Calculated properties

Q: What does HSE06+D3 give for C₁₂H₁₂N₂Te₂ (P-1, triclinic) (under an applied pressure of 1 GPa)?
A: The atomic volume is 10.8 Å³/atom.
In experiments on C12H12N2Te2 (P-1) at ambient pressure, the volume is 11.63 Å³/atom (93 K, diffraction).

Task: estimate the HSE06 result for ZnSnBi₂ (Fm-3m, cubic) (remark: doubtful: it includes the strain energy of another functional's geometry).
Answer: ΔH_f 0.20 eV atom⁻¹